GGA-PBEsol run on wurtzite gallium(III) nitride, (11-20)-plane biaxial strain: +2.4% finished: atomic volume = 12 Å³ per atom [lab value: unstrained GaN (P63mc): volume 11.52 Å³/atom (diffraction)]
WC run on AgCu2In in F-43m finished: atomic volume = 15 Å³ per atom
EAM (force field) run on B2 CuZr, (111)-plane biaxial strain: +1.5% finished: atomic volume = 17 Å³ per atom
SevenNet-0 (machine-learned potential) run on Pt6InBi in P4/mmm finished: atomic volume = 17 Å³ per atom
PET-OMAD-S (machine-learned potential) run on In5Ga3P3Sb5 in Pm, (100)-plane biaxial strain: +2.4% finished: atomic volume = 29 Å³ per atom
PET-MAD-S 1.6 (machine-learned potential) run on calcium titanium oxide in P4mm (remark: doubtful: it relaxed to a cell whose proportions differ from the given one's by over 8%) finished: atomic volume = 12 Å³ per atom [lab value: CaTiO3 (Pnma): volume 11.18 Å³/atom (298 K, diffraction)]
rev-vdW-DF2 run on Ge2SbGaTe5 in P3m1, (0001)-plane biaxial strain: -1.6% finished: atomic volume = 28 Å³ per atom
PET-OMat-S (machine-learned potential) run on Sr2MnTeO6 in I4/m (remark: not the ground state) finished: atomic volume = 13 Å³ per atom
DFT-LDA run on Sc3InN4 in Cmmm finished: atomic volume = 11 Å³ per atom
PET-MAD-S 1.6 (machine-learned potential) run on Al2ScIn3N6 in C2 finished: atomic volume = 11 Å³ per atom
r2SCAN meta-GGA run on Ag3CuAu8 in C222 finished: atomic volume = 20 Å³ per atom
PET-OMat-S (machine-learned potential) run on CaZrCo4Si4 in C2/m finished: atomic volume = 14 Å³ per atom
PET-OMAD-S (machine-learned potential) run on LiGeNbO5 in Pnma, [100] axis strained uniaxially by -0.5% finished: atomic volume = 12 Å³ per atom [lab value: unstrained LiGeNbO5 (Pnma): volume 12.18 Å³/atom (diffraction)]
GGA-PBE run on Cu3AsSe4 in I-42m, -1.5% uniaxial strain along [100] finished: atomic volume = 22 Å³ per atom
DFT-LDA run on CuAu-ordered Ga2PAs in P-4m2 finished: atomic volume = 21 Å³ per atom
PET-OMAD-S (machine-learned potential) run on CdAl2Se2Te2 in C2, C2 chemical order, 67% hetero-pairs finished: atomic volume = 29 Å³ per atom
revPBE run on γ-Si3N4 in Fd-3m finished: atomic volume = 9 Å³ per atom [lab value: Si3N4 (P63/m): volume 10.39 Å³/atom (150 K, diffraction)]
SevenNet-l3i5+D3(BJ) (machine-learned potential) run on KLiTa2O6 in R3, 3 GPa finished: atomic volume = 12 Å³ per atom
GGA-PBE run on Sr2ZrRuO6 in I4/m, (100)-plane biaxial strain: -0.8% finished: atomic volume = 13 Å³ per atom
SCAN run on SnPbSi6 in P-42m finished: atomic volume = 24 Å³ per atom
MACE-MPA-0 (machine-learned potential) run on Mg3Cd2Zn3O8 in P3m1, [1-100] axis strained uniaxially by -1.5% finished: atomic volume = 13 Å³ per atom
SevenNet-l3i5 (machine-learned potential) run on ZnMnTe2 in Pmmm finished: atomic volume = 24 Å³ per atom
PET-OMAD-S (machine-learned potential) run on Si2As3PO14 in P1 finished: atomic volume = 11 Å³ per atom
PET-OMat-S (machine-learned potential) run on La2PbHfO6 in R-3 finished: atomic volume = 17 Å³ per atom
PBE+D3(BJ) run on GeMoAs2F4 in Amm2 (remark: doubtful) finished: atomic volume = 20 Å³ per atom
r2SCAN meta-GGA run on Li2ZnSnS4 in I-42m, [100] axis strained uniaxially by +0.75% finished: atomic volume = 21 Å³ per atom
GGA-PBEsol run on La8O8STe3 in P4/mmm finished: atomic volume = 21 Å³ per atom
GGA-PBE run on Ga2Te5 in I4/m finished: atomic volume = 33 Å³ per atom
GGA-PBEsol run on AlTiNbO6 in P42nm, [110] axis strained uniaxially by +1% finished: atomic volume = 10 Å³ per atom
GGA-PBE run on CdMnTe2 in R3m, [11-20] axis strained uniaxially by -1.5% (remark: not the ground state) finished: atomic volume = 34 Å³ per atom
GGA-PBEsol run on Pd8Pb3Si in P-6m2, 8 GPa finished: atomic volume = 16 Å³ per atom
DFT-LDA run on Sn2GeSeTe2 in P-3m1, (10-10)-plane biaxial strain: -0.5% finished: atomic volume = 27 Å³ per atom